First-principles data

PBEsol run on monoclinic Ag5Bi2Cu (space group Pm) finished: computed E_gap = 0.00 eV
PBE+D3(BJ) run on trigonal Mo2S3Se5W2 (space group P3m1), +1.5% biaxial strain in the (0001) plane, other dimensions held finished: computed E_gap = 0.55 eV
PBEsol run on Si3Sb4 (space group P31c) finished: minimum optical phonon frequency ω_min at the Γ point (imaginary modes negative) = 26.62 cm-1
PBEsol run on ordered GeS0.5Se0.5, nanosheet, +1.5% biaxial strain in its plane finished: minimum optical phonon frequency ω_min at the Γ point (imaginary modes negative) = 74.35 cm-1
PBE+D3(BJ) run on orthorhombic Sb2Se3 (space group Pnma), -0.75% uniaxial strain along [010] finished: volume per atom = 26.3 Å³ per atom [expt.: unstrained Sb2Se3 (Pnma): volume 27.09 Å³/atom (diffraction)]
LDA run on rhombohedral AgAuBiPd (space group R-3m), at 20 GPa finished: computed E_gap = 0.00 eV
rSCAN run on hexagonal MoS4Ti (space group P-6m2) finished: computed E_gap = 0.00 eV
r²SCAN run on rhombohedral BiSbV3 (space group R-3m), +1% biaxial strain in the (0001) plane finished: out-of-plane strain ε⊥ for the (0001) orientation = -0.744 %
LDA run on Sr2TiMnO6 (space group P4/mmm), +1.5% shear strain between [110] and [001] (remark: not the ground state; doubtful) finished: near-Fermi-level density of states (DOS, window half-width ≈ 0.2 eV) = 0.115 states/eV per atom, spin polarisation in the vicinity of the Fermi level = 87.70 %
PBEsol run on Tl2Y2S3O (space group Pm), -1% biaxial strain in the (001) plane finished: length of lattice vector a = 6.563 Å, unit-cell parameter b = 3.766 Å, lattice parameter c = 7.877 Å, ρ = 6.217 g/cm3, average nearest-neighbour interatomic distance = 2.586 Å, shortest bond length from Y to its first coordination sphere = 2.168 Å
PBE run on monoclinic Br2Cl2MnZn (space group C2/m) finished: computed E_gap = 1.63 eV
SevenNet-0 (machine-learned potential) run on monoclinic NbO8TaY2 (space group P2) (remark: without LO-TO splitting) finished: highest phonon wavenumber at q = 0 (without LO–TO splitting) = 774 cm-1
LDA run on cubic Cs2F6NiTl (space group Fm-3m) finished: volume per atom = 16.5 Å³ per atom
PBEsol run on Sn3Ge5 (space group P3m1), -0.5% biaxial strain in the (0001) plane finished: out-of-plane strain ε⊥ for the (0001) orientation = 0.205 %
PBEsol run on orthorhombic SSe2Sn5Te2 (space group Imm2) finished: formation energy from the elements = -0.35 eV per atom
PBEsol run on SnO2 (space group P6222) finished: volume per atom = 22.5 Å³ per atom [expt.: SnO2 (P42/mnm): volume 11.97 Å³/atom (diffraction)]
PBEsol run on WZ AsGa, +3.6% uniaxial strain along [11-20], other dimensions held finished: ΔE vs. the undeformed cell = 11.25 meV per atom, axial stress under uniaxial loading (tensile positive) = 4.257 GPa
vdW-DF run on Mg2AsI (space group R3m), on the lattice of Mg2AsBr (remark: without LO-TO splitting) finished: highest phonon wavenumber at q = 0 (without LO–TO splitting) = 348 cm-1
HSE06@PBE run on Ga2SeS (space group R3m) finished: computed E_gap = 1.87 eV
LDA run on GeSe, sheet, +2% biaxial strain in its plane finished: ΔE vs. the undeformed cell = 6.956 meV per atom, average in-plane stress σ2D (+ tensile, − compressive) = 1.355 N/m
SCC-DFTB (tight binding) run on hexagonal diamond Si, +3.6% biaxial strain in the (0001) plane finished: volume per atom = 21.5 Å³ per atom [expt.: unstrained Si (Fd-3m): volume 20.02 Å³/atom (diffraction)]
Tersoff (force field) run on wurtzite Si0.5Ge0.5, -1.2% uniaxial strain along [0001] finished: minimum optical phonon frequency ω_min at the Γ point (imaginary modes negative) = 123.6 cm-1
PBE0@PBE run on α-OPb (space group P4/nmm), +2.25% biaxial strain in the (001) plane, other dimensions held finished: computed E_gap = 3.03 eV [expt.: unstrained OPb (tetragonal alpha-OPb, P4/nmm): band gap 1.9 eV (optical measurement)]
PET-OMat-S (machine-learned potential) run on trigonal Pb5SiSn2 (space group P3m1) finished: minimum optical phonon frequency ω_min at the Γ point (imaginary modes negative) = 12.09 cm-1